First-principles data

Formula; Space group; Method; Average volume per atom [A^3/atom]; observed
HgCdTe2; I-42d; r²SCAN+rVV10; 34.7; -
W3FeB3; Cmcm; r²SCAN; 10.3; -
Na3SrNiBi5; P2_1/m; r²SCAN+rVV10; 27.4; -
germanium dioxide; P2/m; HSE; 9.7; GeO2 (P42/mnm): volume = 9.22 Å³/atom (diffraction)
BaHg2As2; I4_1/amd; r²SCAN; 32.8; -
YAg3Se3; P1; r²SCAN+rVV10; 22.9; -
Ca2Sb2Te2S3; P-3m1; HSE06+D3; 25.4; -
Ca2LaN2; R-3m; vdW-DF-cx; 21.7; -
Ag2Be6ScAlO10; P-3m1; r²SCAN; 8.9; -
CuPt2TiO7; P-1; r²SCAN+U; 10.8; -
Fe3Ru3Al4Si6; P-4n2; r²SCAN; 12.8; -
MnAlSi; P4/nmm; r²SCAN+rVV10; 11.9; -
Sc4Tc3In; Pmma; r²SCAN; 18.4; -
Be2Ga4Sn2SiO14; P1; HSE; 9.6; -
YCu3Sc2S6; Pnma; r²SCAN; 19.0; -
scandium nickel borocarbide; P4/mmm; r²SCAN; 10.1; -